First-principles data

Q: What does optB86b-vdW give for Ba4RhAsBrCl [P2/m]?
A: The mean atomic volume is 35 Å³/atom.

Task: estimate the GGA-PBEsol result for ε-Ti2N [P42/mnm].
Answer: mean atomic volume 12 Å³/atom
In the lab, it shows a volume of 12.37 Å³/atom (diffraction).

Q: What does r²SCAN give for YSc3C2Te2 [P3m1]?
A: The mean atomic volume is 19 Å³/atom.

Task: estimate the GGA-PBEsol result for LaHfIr2 [P4/mmm].
Answer: mean atomic volume 19 Å³/atom

Q: What does r²SCAN give for LiNaGeF6 [P312]?
A: The mean atomic volume is 12 Å³/atom.

Q: What does HSE give for BaMg4Ge2Si [P4/mmm]?
A: The mean atomic volume is 23 Å³/atom.

Task: estimate the PET-MAD-S 1.6 (machine-learned potential) result for Y2AlGaN4 [C2/m].
Answer: mean atomic volume 12 Å³/atom

Task: estimate the MS2 result for CrNb [Pm-3m].
Answer: mean atomic volume 15 Å³/atom

Task: estimate the r²SCAN result for KTaO3 [R-3].
Answer: mean atomic volume 15 Å³/atom
Measurements on KTaO3 (Pm-3m) find a volume of 12.69 Å³/atom (298 K, diffraction).

Q: What does BEEF-vdW give for Ta2V3Al [R-3m]?
A: The mean atomic volume is 15 Å³/atom.

Q: What does LDA give for Mg2Sb2O7 [C2/m]?
A: The mean atomic volume is 13 Å³/atom.

Task: estimate the HSE result for Sr4AsSbBr2 [P2/m].
Answer: mean atomic volume 35 Å³/atom

Task: estimate the r²SCAN result for MgCO3 [P321] (-2% uniaxial strain along [0001]).
Answer: mean atomic volume 9 Å³/atom
Experiment gives unstrained MgCO3 (R-3c) a volume of 9.30 Å³/atom (diffraction).

Task: estimate the r²SCAN result for beta-MoSi2 [P6222].
Answer: mean atomic volume 13 Å³/atom
In the lab, MoSi2 (I4/mmm) shows a volume of 13.42 Å³/atom (diffraction).

Q: What does GGA-PBEsol give for TaRhCu2 [I4/mmm]?
A: The mean atomic volume is 13 Å³/atom.

Q: What does SevenNet-l3i5 (machine-learned potential) give for CdSnO3 [Pnma]?
A: The mean atomic volume is 13 Å³/atom.

Task: estimate the r²SCAN result for In2Al2AsP3 [P3m1].
Answer: mean atomic volume 24 Å³/atom

Q: What does HSE give for CrMo3Ru2 [R-3m] (-2.4% biaxial strain in the (11-20) plane)?
A: The mean atomic volume is 14 Å³/atom.

Task: estimate the r2SCAN+D4+SOC result for C3IN [P21/m].
Answer: mean atomic volume 21 Å³/atom

Q: What does PET-OMAD-S (machine-learned potential) give for MgCdSi2As4 [I-4]?
A: The mean atomic volume is 24 Å³/atom.

Task: estimate the GGA-PBEsol result for RuAgGaAl [F-43m].
Answer: mean atomic volume 14 Å³/atom

Task: estimate the PBEsol+D3(BJ) result for SiP [R-3m].
Answer: mean atomic volume 19 Å³/atom
In experiments on SiP (Cmc21), the volume is 20.64 Å³/atom (293 K, diffraction).

Q: What does GGA-PBEsol give for NbMoCo2 [Cmmm]?
A: The mean atomic volume is 13 Å³/atom.

Q: What does GGA-PBEsol give for CdScGaSe2Te2 [C2]?
A: The mean atomic volume is 31 Å³/atom.

Q: What does LDA give for full-Heusler TiPd2Sn?
A: The mean atomic volume is 16 Å³/atom.

Q: What does BEEF-vdW give for CsSnFBr2 [P21/m]?
A: The mean atomic volume is 35 Å³/atom.

Q: What does HSE06+D3(BJ) give for In2AlGaO6 [Cm]?
A: The mean atomic volume is 12 Å³/atom.

Task: estimate the BEEF-vdW result for Y2ScAg3 [P4/mmm].
Answer: mean atomic volume 23 Å³/atom

Task: estimate the PET-OMat-S (machine-learned potential) result for BaSrRh2Co2As4 [C222].
Answer: mean atomic volume 20 Å³/atom

Task: estimate the PET-MAD-S 1.6 (machine-learned potential) result for CsAcTeSe [R3m].
Answer: mean atomic volume 42 Å³/atom

Q: What does CAM-B3LYP give for Ga2GeTe [I-42d] (+3% biaxial strain in the (001) plane)?
A: The mean atomic volume is 28 Å³/atom.

Q: What does SOGGA give for Ta4AlC2As [P-6m2]?
A: The mean atomic volume is 14 Å³/atom.